In the lab, undoped HfS3 (ZrSe3 type, P21/m) shows an optical gap of 1.95 eV (diffuse reflectance spectroscopy). DD-r2SCANH gives gallium on the hafnium site in monoclinic HfS3 (hafnium sulfide) in P2_1/m (1/8 substitution) a calculated maximum gap around the Fermi energy of 0.868 eV, a calculated electronic gap between occupied and empty levels of 0.867 eV, a total spin moment per cell of 1 μ_B and a largest local spin magnetic moment μ_spin of 0.166 μ_B.
HSE06+D3(BJ) predicts that bismuth on the tellurium site (site 1 of 5) in trigonal Hf3ZrSe3Te5 in P3m1 (1/20 substitution) has a D(E) averaged from about 0.4 eV below to about 0.4 eV above E_F of 0.156 states/eV per atom.
PET-OMAD-S (machine-learned potential) predicts that the tetragonal ordered Ta0.625Nb0.375 (110) surface in P4/mmm (11.6 Å thick) has an E_surf of 2.33 J/m2.
HSEsol gives monoclinic Ge2SbTe4 in C2/m a calculated band-gap energy of 0.00 eV.
rev-vdW-DF2 gives monoclinic LuInI6 (lutetium indium iodide) in C2 a cell volume per atom of 40.2 Å³/atom.
r2SCAN+D3(BJ) predicts that a neutral platinum antisite on the sulfur site (site 6 of 6) in trigonal HfNbPtS6 (hafnium niobium platinum sulfide) in P3m1 (pure-element reservoirs, 36-atom supercell) has a formation energy E_f of 2.41 eV.
PET-MAD-S 1.6 (machine-learned potential) predicts that rhombohedral ordered BaS0.25Se0.75 in R-3m has a shear modulus (VRH average) of 24.85 GPa, a Hill Young's modulus E_H of 61.97 GPa, a single-crystal elastic constant C11 of 72.55 GPa, a single-crystal elastic constant C12 of 22.00 GPa, a single-crystal elastic constant C13 of 28.16 GPa and a single-crystal elastic constant C33 of 65.36 GPa.
optB86b-vdW gives monoclinic Al5P2As2Sb in Cm a hole conductivity effective mass (directional harmonic mean) of 0.359 m₀.
In experiments on TiH2 (Fm-3m), the volume is 7.42 Å³/atom (diffraction). LDA predicts that δ-TiH2 in Fm-3m has a cell volume per atom of 6.8 Å³/atom.
r2SCAN gives a neutral hydrogen interstitial defect in monoclinic Hf6N5 (hafnium nitride) in C2/m (33 atoms per supercell) a D(E) averaged from about 0.4 eV below to about 0.4 eV above E_F of 0.324 states/eV per atom.
MS1 gives a neutral bismuth antisite on the tellurium site (next to 3 Bi) in triclinic BiInTe3 (bismuth indium telluride) in P-1 (30 atoms per supercell) a calculated electronic gap between occupied and empty levels of 0.000 eV.
HSE06 gives the (110) surface plane of monoclinic In5S7 (indium sulfide) in C2/m (7.2 Å thick) a calculated direct gap E_g,dir of 0.353 eV.
HSE06 gives tellurium on the tantalum site in M-YTaO4 (1/4 substitution) a calculated electronic gap between occupied and empty levels of 1.365 eV, a total spin moment per cell of 1 μ_B and a largest local spin magnetic moment μ_spin of 0.188 μ_B.
EAM (force field) gives Ti4Cu5Ag7 in P-43m (remark: doubtful: the cell and its end members may not have kept one structure) a formation energy referenced to the Fm-3m phases of TiCu3 and TiAg3 of 48.77 meV/atom.
PBEsol predicts that rhenium on the copper site in chalcopyrite CuBS2 (1/8 substitution) (remark: doubtful: the moment doesn't fit the electron count, so bands are partly filled on this k-mesh) has a total spin moment per cell of 0.667 μ_B and a largest local spin magnetic moment μ_spin of 0.288 μ_B.
HSE06 gives palladium on the nickel site (12-fold site) in tetragonal intermetallic MgNi3 in P-4m2 (5.56% Pd substitution) a D(E) averaged from about 0.4 eV below to about 0.4 eV above E_F of 0.611 states/eV per atom.
r2SCAN gives the (11-20) surface of Ba2Rh2Zn in R-3m (4.4 Å film) a nearest-neighbor distance averaged over all atoms of 2.565 Å, a z_max − z_min of the slab's atomic positions of 2.898 Å and a closest atom–atom distance of 2.472 Å.
HSE06 predicts that Y4SiGeS2 in I-4m2 has a calculated band-gap energy of 0.00 eV.
When undoped MgBi2O6 (P42/mnm) is measured, the optical gap is 1.61 eV (diffuse reflectance). HSE06 gives nickel on the bismuth site in trirutile MgBi2O6 (1/8 substitution) a calculated maximum gap around the Fermi energy of 0.572 eV, a calculated electronic gap between occupied and empty levels of 0.572 eV, a total spin moment per cell of 1 μ_B and a largest local spin magnetic moment μ_spin of 0.214 μ_B.
r2SCAN gives Cd substituting for In (site 1 of 3) in In3NAsSb in Imm2 (1 in 15) a D(E) averaged from about 0.4 eV below to about 0.4 eV above E_F of 0.134 states/eV per atom.
PBEsol gives a (100) thin film of intermetallic CaRuSn (around 9 Å in thickness, indices relative to the ordered structure's axes, outermost Ca exchanged for Y) a D(E) averaged from about 0.2 eV below to about 0.2 eV above E_F of 0.717 states/eV per atom.
Stillinger-Weber (force field) predicts that Zn3S2Te in Imm2 has a shear modulus (VRH average) of 35.11 GPa, a Hill Young's modulus E_H of 93.00 GPa, a Hill-averaged Poisson ratio of 0.324, a polycrystalline longitudinal sound velocity of 5.357 km/s, a polycrystalline transverse sound velocity of 2.732 km/s and a Debye temperature (elastic) of 321.3 K.
HSE06 gives the hexagonal intermetallic ScZnIn (10-10) surface in P-62m (19.7 Å thick) (remark: doubtful: it includes the strain energy of another functional's geometry) an E_surf of 1.15 J/m2.
r2SCAN+rVV10 predicts that a neutral potassium-site vacancy (4-fold site) in α-K3NiO2 (24 atoms per supercell) has a total spin moment per cell of 5 μ_B and a largest local spin magnetic moment μ_spin of 1.002 μ_B.